Simulation summary

Compound  Symmetry  System  Method  Cell volume per atom [Å^3/atom]  lab value
cubic ZrNH  F-43m, #216  nonmagnetic calculation  r2SCAN+rVV10  10.4  -
tetragonal USb2 (uranium antimonide)  P4/nmm, #129  -  r²SCAN  28.0  volume = 26.59 Å³/atom (diffraction)
NaYO2  R-3m  -  r²SCAN  13.8  NaYO2 (C2/c): volume = 13.62 Å³/atom (diffraction)
ReSeS  F-43m  -  r2SCAN+rVV10  18.7  -